First-principles data

ordered Cd0.25Hg0.25Zn0.5S [P3m1], -3% biaxial strain parallel to (0001); GGA-PBE (remark: doubtful); relative permittivity ε_r (electronic contribution, averaged over directions) 7.410; long-wavelength refractive index n_∞ averaged over polarisation directions 2.722
tetragonal GeO2; GGA-PBE (remark: doubtful); relative permittivity ε_r (electronic contribution, averaged over directions) 4.562; long-wavelength refractive index n_∞ averaged over polarisation directions 2.136; vs measured: electronic permittivity 4.1 (in the basal plane), refractive index 2.016 (crystalline, 6-coordinated Ge, at 589 nm, mean over crystal directions if anisotropic)